Within BEEF-vdW, Cu2AlGaO4 in P-6m2 is found to have a volume of 11.0 Å³ per atom.

Within DFT (LDA), TaIr5 intermetallic in No. 12 is found to have a volume of 14.3 Å³ per atom.

Within DFT-PBEsol, FePtNi4 intermetallic in No. 12 is found to have a volume of 11.4 Å³ per atom.

Au2Pb intermetallic in No. 225 was studied in OFR2, where its volume equals 24.0 Å³ per atom. In the lab, Au2Pb (Fd-3m) shows a volume of 20.75 Å³/atom (diffraction).

IrCu4Ag in P3m1 (+3% uniaxial strain along [11-20]) was studied in DFT-PBEsol, where its volume equals 13.0 Å³ per atom.

Al4SiO8 in No. 12 (-3.6% biaxial strain in the (001) plane) was studied in rigid-ion Morse (force field), where its volume equals 8.8 Å³ per atom.

Within DFT-r2SCAN, ZrAuPb intermetallic in No. 62 is found to have a volume of 21.9 Å³ per atom.

Within DFT-r2SCAN, Mn5Co6Ge (manganese cobalt germanide) in No. 71 (-1% uniaxial strain along [001]) is found to have a volume of 11.4 Å³ per atom.